AgSbSe (Pnma) by r²SCAN+rVV10 -> calculated density 5.92 g/cm³, formation energy with respect to competing phases 70 meV/atom, atomization energy per atom 2.98 eV/atom
Tc2CuIn8 (P4/mmm) by r²SCAN -> E_form -0.07 eV/atom
TaW2C2 (R-3m) by r²SCAN -> E_form -0.23 eV/atom
Pt2Ag2Be (P6_3/mmc) by r²SCAN -> K0 162 GPa
ZrP2O6S (I-42d) by HSE -> calculated lowest direct bandgap 3.44 eV, calculated SOC-corrected band gap 3.39 eV
Na2PbCd3O6 (P3_112), (11-23) slab by r²SCAN (remark: may be polar) -> specific surface energy 0.81 J m⁻²
CdZn3Ni4Pd2Pt2O16 (Pmm2) by r²SCAN+U -> calculated density 7.45 g/cm³, formation energy with respect to competing phases 16 meV/atom
Lu4Mo5Re3 (R-3m) by r²SCAN -> K0 183 GPa
Cu2V2O7 (Pnma) by r²SCAN+U -> maximum local magnetic moment 0.72 μB, μ_0M_s 0.00 T, E(lowest non-FM order) − E(FM) -4 meV per magnetic atom; vs experimental value: Cu2V2O7 (Fdd2): ordered moment 0.93 μB (for Cu, neutron diffraction)
MgCu6Ga6 (Immm) by r²SCAN -> rms group velocity of electrons at the Fermi energy 7.47 10⁵ m/s
Sr4Sb2Te (I-42d), temperature: 300 by derived from AMSET without the carriers' screening of phonons (r²SCAN's bands fitted to HSE06's, with spin-orbit coupling), and from the phonons' Boltzmann equation (r²SCAN+rVV10) -> maximum n-type thermoelectric figure of merit at room temperature using the computed κL 0.20
CaIn5Pb2 (P4/mmm), (100) slab by r²SCAN -> specific surface energy 0.48 J m⁻²
CaMo2O4 (P-1), temperature: 900, bands: hse06, carriers: electrons, doping: 19 by perturbation theory (r²SCAN) -> electronic contribution to the dielectric constant as entered in AMSET 8.8
NiFe2AlTe2 (P6_3/mmc) by r²SCAN -> calculated density 6.17 g/cm³, formation energy with respect to competing phases 93 meV/atom, atomization energy per atom 3.91 eV/atom, D(EF) 0.36 per eV per atom
TaNbPo6 (Amm2) by r²SCAN+rVV10 -> net spin moment 0.00 Bohr magnetons per atom
TiNbO4 (Pc) by r²SCAN+U -> E_form -3.12 eV/atom
Li3Mn5Te8 (P-4m2) by r²SCAN -> maximum local magnetic moment 4.31 μB, μ_0M_s 0.52 T, modulus of the electron spin polarization P(EF) 100 %, E(lowest non-FM order) − E(FM) 29 meV per magnetic atom
GaTiSbO6 (P4_2nm), temperature: 300 by r²SCAN+U -> lattice thermal conductivity along the most conductive direction at room temperature (BTE, r2SCAN+U) 16.49 W/m·K, average lattice thermal conductivity of the isotopically pure crystal at room temperature (BTE, r2SCAN+U) 14.98 W/m·K, r2SCAN+U BTE 4ph share of heat-carrying phonon scattering at room temperature 3.4 %, r2SCAN+U BTE phonon MFP at 50% thermal conductivity accumulation at room temperature 55.5 nm, lattice thermal conductivity along the a axis at room temperature from the Boltzmann transport equation with r2SCAN+U 13.98 W/m·K, κ_lat,b (300 K, BTE, r²SCAN+U) 13.98 W/m·K
Ca2Pt3O8 (R-3m) by r²SCAN -> net spin moment 0.00 Bohr magnetons per atom
InSi4P (C2) by r²SCAN -> E_form 0.16 eV/atom
CsMo3Te3 (P6_3/m) by r²SCAN -> calculated energy gap 0.00 eV
Ni2Al2O7 (C2/m), (100) slab, spin-unpolarized by r²SCAN -> specific surface energy 0.62 J m⁻²
Ge5S6 (F-43m) by r²SCAN -> net spin moment 0.00 Bohr magnetons per atom
Tb2Hf2O7 pyrochlore, (211) slab by r²SCAN -> specific surface energy 1.88 J m⁻²
Na2NiO2 (Cmc2_1), temperature: 300 by HSE -> lattice thermal cond. κ_latt ∥ c (T = 300 K, HSE06, Boltzmann eq.) 3.11 W/m·K
rhombohedral GeSe (R3m) by HSE -> average volume per atom 23.4 A^3/atom; vs experimental value: GeSe (Pnma): volume 22.57 Å³/atom (diffraction)
La3Ag3Bi4 (I-43d), temperature: 900, bands: hse06, carriers: holes, doping: 19 by r²SCAN's bands fitted to HSE06's (with spin-orbit coupling) -> band gap used in the calculation (HSE06 with spin-orbit coupling) 0.47 eV
Mg2WMoN4 (P-6m2) by HSE -> calculated lowest direct bandgap 2.29 eV
NdLuSc2O6 (Ibca) by DD-RSH-CAM (remark: 4f levels left out) -> calculated energy gap 6.49 eV
Cs2SnTe3 (P2_1/c), temperature: 300 by r²SCAN+rVV10 -> κL along the highest-κ direction at room temperature (r2SCAN, BTE) 0.22 W/m·K, r2SCAN-BTE orientationally averaged lattice thermal conductivity at room temperature in the isotopically pure limit 0.19 W/m·K, τ_4ph⁻¹/τ_tot⁻¹ for heat-carrying modes (r2SCAN-BTE, T = 300 K) 16.2 %, Λ at κ_cum/κL = 0.5 (r2SCAN phonon BTE, 300 K) 10.4 nm, lattice thermal conductivity along the a axis at room temperature from the Boltzmann transport equation with r2SCAN 0.17 W/m·K, κ_lat,b (300 K, BTE, r2SCAN) 0.19 W/m·K
MnSe (P6_3/mmc) by HSE -> maximum local magnetic moment 4.42 μB, μ_0M_s 0.00 T, E(lowest non-FM order) − E(FM) -70 meV per magnetic atom
NbW3C3N (Pmm2) by r²SCAN -> G 277 GPa, E-modulus 670 GPa